{"compound": "tetragonal SnZrO₃", "space_group": "No. 99", "system": "-1% [110] uniaxial strain", "method": "r²SCAN", "mean atomic volume [Å3/atom]": 14.4}
{"compound": "monoclinic C₂₉H₂₃OP", "space_group": "No. 9", "system": "at 0.5 gigapascals", "experiment": "C29H23OP (Cc) at ambient pressure: volume = 10.57 Å³/atom (273 K, diffraction)", "method": "HSE06+D3(BJ)", "remark": "doubtful: the cell isn't fully relaxed", "mean atomic volume [Å3/atom]": 9.6}
{"compound": "MgSn2HgSe4", "space_group": "Imma", "system": "Imma order with 62% unlike pairs", "method": "PET-OMat-S (machine-learned potential)", "mean atomic volume [Å3/atom]": 25.5}
{"compound": "Sc6SnTe4S", "space_group": "C2/m", "method": "OFR2", "mean atomic volume [Å3/atom]": 23.5}
{"compound": "cubic CoCu", "space_group": "No. 221", "method": "optB86b-vdW", "mean atomic volume [Å3/atom]": 11.1}
{"compound": "TiVN2", "space_group": "R-3m", "system": "-2.25% biaxial strain in the (0001) plane", "method": "GFN1-xTB (tight binding)", "mean atomic volume [Å3/atom]": 8.1}
{"compound": "CoCuAl2", "space_group": "I4/mmm", "system": "+1% uniaxial strain along [110]", "method": "EAM (force field)", "mean atomic volume [Å3/atom]": 13.4}
{"compound": "cubic Sr₆TaS₈", "space_group": "No. 225", "method": "GGA-PBEsol", "mean atomic volume [Å3/atom]": 26.9}
{"compound": "trigonal In₄Ga₂Te₃Se₃", "space_group": "No. 156", "system": "at 8 gigapascals", "method": "rev-vdW-DF2", "mean atomic volume [Å3/atom]": 26.0}
{"compound": "Al2BN2Sb", "space_group": "P3m1", "method": "rev-vdW-DF2", "mean atomic volume [Å3/atom]": 13.4}
{"compound": "monoclinic Fe₅Co₂Ni₅", "space_group": "No. 12", "method": "r²SCAN", "mean atomic volume [Å3/atom]": 11.2}
{"compound": "tetragonal BaRhIrSn₂", "space_group": "No. 119", "system": "+2.4% (100) biaxial strain", "method": "HSE", "mean atomic volume [Å3/atom]": 24.7}
{"compound": "D023 MnPd₃", "space_group": "No. 139", "system": "-4.5% (001) biaxial strain", "experiment": "unstrained MnPd3 (I4/mmm): volume = 14.83 Å³/atom (diffraction)", "method": "SevenNet-0 (machine-learned potential)", "mean atomic volume [Å3/atom]": 14.7}
{"compound": "tetragonal Cu₂CdPbTe₄", "space_group": "No. 121", "method": "r²SCAN", "mean atomic volume [Å3/atom]": 31.1}
{"compound": "rhombohedral Ga₃B₄N₆As", "space_group": "No. 160", "method": "PET-MAD-S 1.6 (machine-learned potential)", "mean atomic volume [Å3/atom]": 9.3}
{"compound": "Cs2U2O7", "space_group": "C2/m", "system": "+0.75% biaxial strain in the (001) plane", "method": "GGA-PBEsol", "mean atomic volume [Å3/atom]": 19.7}
{"compound": "orthorhombic Li₃NbS₂Se₂", "space_group": "No. 35", "system": "-1.6% (100) biaxial strain", "method": "r²SCAN", "mean atomic volume [Å3/atom]": 28.4}
{"compound": "HgGaAlSe3Te", "space_group": "P1", "method": "HSE", "mean atomic volume [Å3/atom]": 27.9}
{"compound": "rhombohedral Ga₃Al₂P₄As", "space_group": "No. 160", "system": "+0.5% (0001) biaxial strain", "method": "MS1", "mean atomic volume [Å3/atom]": 21.2}
{"compound": "tetragonal Mn₃Al₅", "space_group": "No. 123", "method": "GGA-PBEsol", "mean atomic volume [Å3/atom]": 12.9}
{"compound": "triclinic Sc₂W₂BC₂", "space_group": "No. 1", "system": "-0.8% (001) biaxial strain", "method": "HSE", "mean atomic volume [Å3/atom]": 13.1}
{"compound": "K2UO4", "space_group": "I4/mmm", "system": "+2% biaxial strain in the (100) plane", "experiment": "unstrained K2UO4 (I4/mmm): volume = 17.62 Å³/atom (diffraction)", "method": "r2SCAN+rVV10+SOC", "mean atomic volume [Å3/atom]": 18.0}
{"compound": "C10H2I2O2S2", "space_group": "C2/c", "method": "HSE06+D3", "mean atomic volume [Å3/atom]": 17.5}
{"compound": "scheelite-type LuVO₄", "experiment": "LuVO4 (I41/amd): volume = 12.80 Å³/atom (298 K, diffraction)", "method": "PET-OMat-S (machine-learned potential)", "mean atomic volume [Å3/atom]": 11.6}
{"compound": "orthorhombic Cu₄Al₄Se₇S", "space_group": "No. 44", "method": "r²SCAN", "mean atomic volume [Å3/atom]": 21.1}
{"compound": "orthorhombic ordered Ta₀.₅Nb₀.₅W", "space_group": "No. 47", "system": "+1.5% (001) biaxial strain", "method": "vdW-DF-cx", "mean atomic volume [Å3/atom]": 16.8}
{"compound": "hexagonal ZnS", "space_group": "No. 186", "experiment": "ZnS (8-layer polytype, P63mc): volume = 19.71 Å³/atom (diffraction)", "method": "GGA-PBEsol", "mean atomic volume [Å3/atom]": 19.2}
{"compound": "hexagonal TaWMo₂Co₁₂", "space_group": "No. 187", "system": "-2% (0001) biaxial strain", "method": "MACE-MPA-0 (machine-learned potential)", "mean atomic volume [Å3/atom]": 11.4}
{"compound": "tetragonal RbCuMnTe₂", "space_group": "No. 119", "method": "MACE-MPA-0 (machine-learned potential)", "mean atomic volume [Å3/atom]": 29.8}
{"compound": "cubic Zr₄N", "space_group": "No. 221", "method": "OFR2", "mean atomic volume [Å3/atom]": 18.7}
{"compound": "perovskite LaNiO₃", "space_group": "No. 167", "experiment": "volume = 11.25 Å³/atom (diffraction)", "method": "GGA-PBEsol", "mean atomic volume [Å3/atom]": 10.9}
{"compound": "tetragonal In₃Ga₂As₃Sb₂", "space_group": "No. 119", "system": "-1.6% [100] uniaxial strain", "method": "GGA-PBEsol", "mean atomic volume [Å3/atom]": 28.2}